First-principles data

With LDA, we obtain for TiPt3Se4Te4 in P3m1 an electronic density of states near the Fermi level (within about 0.4 eV) of 0.359 states/eV per atom.

With optB88-vdW, we obtain for monoclinic ReMo$_{3}$S$_{6}$Se$_{2}$ in Cm, no. 8 (+3% shear, axes [100] and [010]) an electronic density of states near the Fermi level (within about 0.4 eV) of 0.281 states/eV per atom.

With PBEsol, we obtain for trigonal Ni$_{2}$Co$_{3}$Fe in P3m1, no. 156 (remark: doubtful) an electronic density of states near the Fermi level (within about 0.4 eV) of 1.180 states/eV per atom and a spin polarization near E$_{F}$ of -41.93 %.

Calculations on ZrNbN2 in P-3m1 with PBEsol yield an electronic density of states near the Fermi level (within about 0.4 eV) of 0.401 states/eV per atom.

With LDA, we obtain for orthorhombic NiCo$_{2}$RuSi$_{8}$ in Cmmm, no. 65 (-1% (001) biaxial strain) an electronic density of states near the Fermi level (within about 0.4 eV) of 0.332 states/eV per atom.

Calculations on orthorhombic NbTa$_{2}$HfO$_{8}$ in Imm2, no. 44 (-3% strain along [010], no Poisson relaxation) with PBEsol yield an electronic density of states near the Fermi level (within about 0.4 eV) of 0.362 states/eV per atom, an E$_{strain}$ of 16.29 meV atom⁻¹ and a σ (uniaxial, tension positive) of -15.21 GPa.

Calculations on TaSiC2 in P3m1 (P3m1 order with 25% unlike pairs) with TPSS yield an electronic density of states near the Fermi level (within about 0.4 eV) of 0.305 states/eV per atom.

Calculations on Mo3VS8 in Imm2 (+3% shear strain between [100] and [001]) with vdW-DF yield an electronic density of states near the Fermi level (within about 0.4 eV) of 0.244 states/eV per atom.

With WC, we obtain for trigonal Mn$_{2}$SrAs$_{2}$ in P$\bar{3}$m1, no. 164 (ferromagnetically ordered) an electronic density of states near the Fermi level (within about 0.4 eV) of 0.804 states/eV per atom, a spin polarization near E$_{F}$ of -5.19 % and a largest local spin magnetic moment μ$_{spin}$ of 2.267 Bohr magnetons. Experimentally, Mn2SrAs2 (trigonal CaAl2Si2-type, P-3m1) has an ordered moment of 3.6 μB (for Mn, neutron diffraction).

Calculations on monoclinic PtMn$_{3}$Te$_{4}$ in C2/m, no. 12 (NM calculation) with LDA yield an electronic density of states near the Fermi level (within about 0.4 eV) of 1.115 states/eV per atom and an energy difference ΔE with respect to the ferromagnetically initialised state of 254.8 meV per Mn atom.

Calculations on Cr3O in P-31c with PBE yield an electronic density of states near the Fermi level (within about 0.4 eV) of 1.125 states/eV per atom.

With PBE, we obtain for Ti8CN3 in C222 (+3% biaxial strain in the (001) plane, other dimensions held) an electronic density of states near the Fermi level (within about 0.4 eV) of 0.528 states/eV per atom.

Calculations on monoclinic Ti$_{6}$CN$_{5}$ in P2/m, no. 10 with PBEsol yield an electronic density of states near the Fermi level (within about 0.4 eV) of 0.378 states/eV per atom.

With revTPSS, we obtain for hexagonal Bi$_{3}$Ba$_{5}$ in P6$_{3}$/mcm, no. 193 (remark: doubtful) an electronic density of states near the Fermi level (within about 0.4 eV) of 0.454 states/eV per atom.

With PBE, we obtain for rhombohedral Ti$_{4}$Hf$_{3}$N$_{7}$ in R$\bar{3}$m, no. 166 (-0.8% (0001) biaxial strain) an electronic density of states near the Fermi level (within about 0.4 eV) of 0.379 states/eV per atom, an E$_{strain}$ of 2.144 meV atom⁻¹ and an avg. in-plane stress (+ = tension) of -3.981 GPa.

Calculations on delta-MoN in P63mc (-3% uniaxial strain along [1-100]) with optB86b-vdW (remark: doubtful: the cells may differ in a second way, such as a distortion that only some of them made, so their differences needn't come from the stated change) yield an electronic density of states near the Fermi level (within about 0.4 eV) of 0.421 states/eV per atom.

Calculations on hexagonal W$_{3}$NbSe$_{8}$ in P$\bar{6}$m2, no. 187 (+1% (0001) biaxial strain) with LDA yield an electronic density of states near the Fermi level (within about 0.4 eV) of 0.232 states/eV per atom.

Calculations on IrO2 in Pa-3 with SCAN yield an electronic density of states near the Fermi level (within about 0.4 eV) of 0.612 states/eV per atom.

With LDA, we obtain for Ti3TaNi2Al6 in P2/m an electronic density of states near the Fermi level (within about 0.4 eV) of 0.602 states/eV per atom.

Calculations on Sn4Se5Te3 in P3m1 with LDA yield an electronic density of states near the Fermi level (within about 0.4 eV) of 0.461 states/eV per atom.

With WC, we obtain for orthorhombic CdMg in Pmma, no. 51 an electronic density of states near the Fermi level (within about 0.4 eV) of 0.298 states/eV per atom.

Calculations on trigonal AlGa$_{5}$N$_{5}$P in P3m1, no. 156 (at a pressure of 4 GPa) with PBEsol yield an electronic density of states near the Fermi level (within about 0.4 eV) of 0.053 states/eV per atom.

Calculations on monoclinic SnTiS$_{2}$Se$_{2}$ in Cm, no. 8 (-3.6% strain along [100], no Poisson relaxation) with PBE (remark: doubtful: the average over energy may be far from the value at the Fermi level itself, and can even change the other way) yield an electronic density of states near the Fermi level (within about 0.4 eV) of 0.257 states/eV per atom.

With revPBE, we obtain for tetragonal TaHf in I4$_{1}$/amd, no. 141 an electronic density of states near the Fermi level (within about 0.4 eV) of 1.569 states/eV per atom.

Calculations on monoclinic MoWRe$_{2}$Te$_{8}$ in Pm, no. 6 (at a pressure of 6 GPa) with optB88-vdW yield an electronic density of states near the Fermi level (within about 0.4 eV) of 0.404 states/eV per atom.

With r2SCAN, we obtain for monoclinic PbSiCSn in Cm, no. 8 (at a pressure of 1.5 GPa) an electronic density of states near the Fermi level (within about 0.4 eV) of 0.306 states/eV per atom.

With TPSS, we obtain for Zr2NbN3 in Cmmm an electronic density of states near the Fermi level (within about 0.4 eV) of 0.410 states/eV per atom.

With PBE, we obtain for orthorhombic Nb$_{5}$Hf$_{3}$C$_{2}$N$_{6}$ in Amm2, no. 38 (+1% (001) biaxial strain) an electronic density of states near the Fermi level (within about 0.4 eV) of 0.365 states/eV per atom and an avg. in-plane stress (+ = tension) of 5.049 GPa.

Calculations on monoclinic PbSi$_{2}$ in Cm, no. 8 (in the unit cell of SnSi$_{2}$) with PBE yield an electronic density of states near the Fermi level (within about 0.4 eV) of 0.195 states/eV per atom.

Calculations on rhombohedral Zr$_{2}$CN in R$\bar{3}$m, no. 166 with r²SCAN+rVV10 yield an electronic density of states near the Fermi level (within about 0.4 eV) of 0.243 states/eV per atom.

With SCAN, we obtain for monoclinic InAl$_{2}$Ga$_{3}$Sb$_{6}$ in Cm, no. 8 (uniaxially strained by +1.6% along [100]) an electronic density of states near the Fermi level (within about 0.4 eV) of 0.389 states/eV per atom.

Calculations on orthorhombic PdCo$_{3}$B$_{2}$ in Fmm2, no. 42 (ferromagnetic (100) planes stacked antiferromagnetically) with RPBE yield an electronic density of states near the Fermi level (within about 0.4 eV) of 1.194 states/eV per atom and a largest local spin magnetic moment μ$_{spin}$ of 0.807 Bohr magnetons.